Computed values

rhombohedral lanthanum ferrite (space group R-3c) was studied in DFT (r2SCAN), where its volume per atom equals 12.2 Å^3/atom. When LaFeO3 (Pnma) is measured, the volume is 12.10 Å³/atom (50 K, diffraction).

NiCo3Al2 (space group P4/mmm) was studied in DFT (PBEsol), where its volume per atom equals 11.0 Å^3/atom.

monoclinic CoFe3PtNi3 (space group Cm) was studied in DFT (r2SCAN), where its volume per atom equals 11.8 Å^3/atom.

monoclinic Bi4Te3SeS2 (space group Cm) was studied in rev-vdW-DF2, where its volume per atom equals 30.8 Å^3/atom.

Within DFT (r2SCAN), orthorhombic Pt6Cu2Zn (space group Fmmm) is found to have a volume per atom of 14.2 Å^3/atom.

Within hybrid DFT (HSE06), orthorhombic K2AgAuC4 (space group Pmmm) is found to have a volume per atom of 26.1 Å^3/atom.

Within PET-OMat-S (machine-learned potential), Ni6Au2Sn9Pb3 (space group Pm) is found to have a volume per atom of 21.2 Å^3/atom.

Within PET-OMAD-S (machine-learned potential), Hf2Zr2C (space group C2/m) is found to have a volume per atom of 18.7 Å^3/atom.

Within SevenNet-l3i5 (machine-learned potential), monoclinic Sc3Hf2NbN6 (space group C2/m) is found to have a volume per atom of 11.4 Å^3/atom.

Ti2FeIr (space group Fm-3m) was studied in DFT (r2SCAN), where its volume per atom equals 14.3 Å^3/atom.

Within SOGGA, rhombohedral Ta3Nb3Mo2 (space group R-3m) is found to have a volume per atom of 16.8 Å^3/atom.

monoclinic Ca3Sc2HfAs6 (space group C2/m) was studied in DFT (PBEsol), where its volume per atom equals 22.4 Å^3/atom.